First-principles data

IrOs₃Er₂ (P6₃/mmc)
functional: DFT-r2SCAN
volume: 17.6 Å³ per atom

Mo₄Ta (I4/mmm)
functional: DFT-r2SCAN
volume: 16.1 Å³ per atom

Ti₃Pr₂O₉ (Pnma)
functional: DFT-r2SCAN
volume: 12.4 Å³ per atom

MoNb₄Si₃ (I4/mcm)
functional: DFT-r2SCAN
volume: 15.6 Å³ per atom

Zr₈Ba₉TeO₂₇ (Cm)
functional: DFT-r2SCAN
volume: 15.0 Å³ per atom

Ca3BiBO3 (P63/mmc)
functional: DFT-r2SCAN
volume: 18.6 Å³ per atom

scheelite-type ScVO4 (I41/a)
functional: r²SCAN+U
volume: 10.4 Å³ per atom
lab value: ScVO4 (I41/amd): volume 11.79 Å³/atom (296 K, diffraction)

V₄Mg₂B₉ (P3̄m1)
functional: DFT-r2SCAN
volume: 9.2 Å³ per atom